Experiment gives S2Sn (P-3m1) a highest zone-centre phonon of 339 cm⁻¹ (single crystal, room-temperature far-infrared reflectivity). r2SCAN+D3(BJ) predicts that S2Sn (P42/nmc) (remark: without LO-TO splitting) has a highest Γ-point phonon frequency of 389 1/cm.
r2SCAN predicts that epsilon-Fe3N (remark: without LO-TO splitting) has a highest Γ-point phonon frequency of 568 1/cm.
rVV10 predicts that beta-SeO2 (Pmc21) (+1.6% biaxial strain in the (001) plane, other dimensions held) (remark: without LO-TO splitting) has a highest Γ-point phonon frequency of 860 1/cm.
PET-OMat-S (machine-learned potential) gives O10SbTaV2 (Amm2) (remark: without LO-TO splitting) a highest Γ-point phonon frequency of 966 1/cm.
r2SCAN predicts that In5As4Sb (R3m) (at 1 GPa) (remark: without LO-TO splitting) has a highest Γ-point phonon frequency of 228 1/cm.
PBEsol predicts that MgGa2SeSTe2 (P1) (remark: without LO-TO splitting) has a highest Γ-point phonon frequency of 324 1/cm.
SevenNet-0 (machine-learned potential) gives Ca2MgO3 (P-3m1) (remark: without LO-TO splitting) a highest Γ-point phonon frequency of 520 1/cm.
r2SCAN predicts that Ca2O7V2 (P-1) (+1% biaxial strain parallel to (001)) (remark: without LO-TO splitting) has a highest Γ-point phonon frequency of 938 1/cm.